DFT results

Compound & Symmetry & Case & Theory & Remark & Result & measured \\
\hline
BaB2SiO6 & R-3 & - & r2SCAN50 & - & calculated smallest direct gap 10.18 eV & - \\
Ag$_{2}$P$_{2}$O$_{7}$ & C2/m & - & PBEsol+D3(BJ) & - & density of states within about 0.4 eV of the Fermi level 0.317 states/eV per atom & - \\
HfMoS$_{3}$Te & P3m1 & P = 2 GPa & r2SCAN+D3(BJ) & - & volume 20 Å³ per atom & - \\
Lu$_{2}$MoO$_{6}$ & I-42m & - & r2SCAN meta-GGA & - & lowest optical phonon at the zone centre (negative if imaginary) 73.00 cm⁻¹ & - \\
CdZn7Se2Te6 & Pmm2 & +1.6% biaxial strain in the (010) plane, other dimensions held & r2SCAN meta-GGA & - & energy relative to the unstrained cell 5.176 meV/atom; mean in-plane stress, positive in tension 1.801 GPa & - \\
Cs$_{3}$AgTe & P6$_{3}$/m & uniaxial strain ε = -1.5% along [0001] & HSE06 hybrid DFT & - & energy relative to the unstrained cell 0.873 meV/atom; uniaxial stress, positive in tension -0.374 GPa & - \\
Ir4P4TeS3 & R3 & - & r2SCAN+D3(BJ)-ATM & - & volume 16 Å³ per atom & - \\
CsRbGeBr$_{4}$ & I4mm & - & HSEsol & - & calculated band gap 1.7 eV & - \\
ScFeGa5 & P4/mmm & - & HISS & - & calculated band gap 0.0 eV & - \\
MgScPtAu & F-43m & - & HSE06 hybrid DFT & - & calculated band gap 0.0 eV & - \\
TaV2MoO6 & R3 & at 7.5 GPa & r2SCAN meta-GGA & doubtful & magnetic moment 0.3 μB per atom & - \\
Sr5CaAg4Li2 & C2/m & - & r2SCAN meta-GGA & - & lowest optical phonon at the zone centre (negative if imaginary) 37.85 cm⁻¹ & - \\
Au$_{3}$Cu$_{2}$Ag & C2/m & - & PET-MAD-S 1.6 (machine-learned potential) & - & bulk modulus 121 GPa & - \\
trigonal WZrS$_{2}$Se$_{2}$ & P3m1 & on the lattice of WVS2Se2 & HSE06+D3(BJ) & - & calculated band gap 0.0 eV & - \\
TiAl$_{2}$Si & I-4m2 & - & DFT (PBEsol) & doubtful & resistivity from phonons at 300 K (in the basal plane) 29.11 μΩ cm; resistivity from phonons at 300 K (along c) 66.96 μΩ cm; electron-phonon coupling constant λ 0.149; electrons' mean free path at 300 K 15.15 nm & - \\
ordered Mg$_{2}$Ge$_{0.5}$Sn$_{0.5}$ & R-3m & - & HSE06 hybrid DFT & - & calculated smallest direct gap 0.785 eV & - \\
MgCs2SiTe4 & I-42m & - & r2SCAN meta-GGA & without LO-TO splitting & highest zone-center phonon 351 cm⁻¹ & - \\
Ba$_{2}$FeLi & R3m & - & MVS & not the ground state & magnetic moment 0.7 μB per atom & - \\
Cs3H2F & Immm & - & DD-RSH-CAM+SOC & - & calculated smallest direct gap 5.470 eV & - \\
KMgSbCl$_{6}$ & P312 & - & DFT (PBEsol) & - & static dielectric constant 9 & - \\
ZrTaW$_{8}$ & P-1 & - & PET-MAD-S 1.6 (machine-learned potential) & - & bulk modulus 209 GPa & - \\
Au$_{4}$Ag$_{2}$ZnCd & I4/mmm & uniaxial strain ε = +3% along [110] & SCAN+rVV10 & - & density of states within about 0.2 eV of the Fermi level 0.280 states/eV per atom & - \\
Au$_{3}$Al$_{2}$GaSe$_{6}$ & C2/m & - & WC & doubtful & hole mass (harmonic mean over directions) 0.473 m_e & - \\
Cs$_{2}$PbCl$_{6}$ & P-3m1 & - & HISS+SOC & - & calculated smallest direct gap 3.424 eV; shear modulus (Hill average) 3.09 GPa; Young's modulus (Hill average) 8.22 GPa; elastic constant C11 23.09 GPa; elastic constant C12 7.43 GPa; elastic constant C13 2.25 GPa & - \\
MgNb2O6 & C2/m & on the lattice of MgV2O6 & DFT (PBEsol) & - & calculated smallest direct gap 4.076 eV & unstrained MgNb2O6 (Pbcn): optical gap 4.2 eV (single crystal, 15 K, optical absorption edge) \\
SrAuCuSi$_{2}$ & F222 & - & HSE12s & - & density of states within about 0.4 eV of the Fermi level 0.268 states/eV per atom & - \\
W$_{3}$TaSi$_{2}$C$_{6}$ & P3m1 & - & HSE06 hybrid DFT & - & calculated band gap 0.0 eV & - \\
InAl$_{3}$P$_{2}$As$_{2}$ & Cmm2 & at the lattice parameters of InAl$_{3}$P$_{2}$Sb$_{2}$ & DFT-LDA & - & calculated smallest direct gap 0.780 eV & - \\
Ag3Tl2BiO6 & C2/m & - & DFT (PBEsol) & - & volume 17 Å³ per atom & - \\
NbPt$_{2}$Cu & P4/mmm & - & DFT (PBEsol) & - & elastic constant C44 -2.85 GPa; Drude plasma energy (mean over directions) 5.079 eV; Drude plasma energy (in the basal plane) 4.538 eV; Drude plasma energy (along c) 6.017 eV; resistivity times mean free path, ρλ (mean over directions) 6.992 10⁻¹⁶ Ω m²; resistivity times mean free path, ρλ (in the basal plane) 8.749 10⁻¹⁶ Ω m² & - \\
InGeS & P4/nmm & - & HSE06 hybrid DFT & - & density of states within about 0.2 eV of the Fermi level 0.283 states/eV per atom & - \\
rutile TiO2 & P42/mnm & +3.6% shear strain between [110] and [001] & DFT (PBEsol) & - & mean electronic relative permittivity 7.897; long-wavelength refractive index (mean over directions) 2.810 & unstrained TiO2 (P42/mnm): electronic permittivity 6.34 (average over crystal directions); unstrained TiO2 (rutile, P42/mnm): refractive index 2.76 (powder) \\